Computed values

Compound; Symmetry; System; Theory; Remark; Result; expt.
ordered CuS0.5Te0.5; P4mm, No. 99; Sb substitutional on S, 12.5% Sb doping; r2SCAN+D4; -; density of states within about 0.4 eV of the Fermi level 0.479 states/eV per atom; -
c-boron nitride; -; -; vdW-DF-cx; doubtful: it includes the strain energy of another functional's geometry; formation energy -1.39 eV per atom; formation enthalpy -266.9 kJ/mol (powder, 298.15 K, fluorine bomb calorimetry)
ordered SnSe0.5Te0.5; C2/m, No. 12; free-standing 2D crystal, thickness of 2 layers; HSE06@PBE; -; ionization potential 4.40 eV; -
WMo2 intermetallic; Fmmm, No. 69; (001) surface plane, 6.7 Å thick; PBE; -; surface energy 2.93 J/m²; -
ordered Ge1.5Sn1.5N4; P-6, No. 174; -; MACE-MPA-0 (machine-learned potential); -; "shear modulus (Hill average) 47.36 GPa; Young's modulus (Hill average) 125.7 GPa; elastic constant C11 182.8 GPa; elastic constant C12 95.09 GPa; elastic constant C13 72.04 GPa; elastic constant C33 247.5 GPa"; -
PtPdSe2S2; P21/c, No. 14; -; TPSS; -; calculated band gap 0.42 eV; -
FeCoPt intermetallic; Imm2, No. 44; -; PBEsol; -; volume 12.4 Å³ per atom; -
aluminum sulfide(10-10) surface; R-3c, No. 167; 7.0 Å thick; PBEsol; -; surface energy 0.58 J/m²; -
tin disulfide; -; As substitutional on S in a sheet, 1 in every 24 substituted; PBE; -; "net spin moment of the cell 1 μB; largest spin moment on one atom 0.169 μB"; -
D022 niobium trialuminide(100) surface; -; 7.6 Å thick; PBE; -; work function 4.08 eV; -
Pb2SSe; P4mm; -; PBEsol; -; calculated gap between filled and empty levels 0.199 eV; -
MgZn2O3 (magnesium zinc oxide); Cm, No. 8; -; PBEsol; doubtful: it includes the strain energy of another functional's geometry; formation energy -1.86 eV per atom; -